How well do first-principles methods describe perovskite-type SmRh3B?

Lattice constant a. Calculations give 4.179 Å with DFT-PBEsol. In the lab it is 4.195 Å (diffraction).

Volume. Calculations give 14.86 Å³/atom with DFT (r2SCAN), 15.28 Å³/atom with SevenNet-l3i5 (machine-learned potential), 14.71 Å³/atom with PBEsol+U, 14.6 Å³/atom with DFT-PBEsol and 15.12 Å³/atom with PET-OMat-S (machine-learned potential). Measurements give 14.76 Å³/atom (diffraction).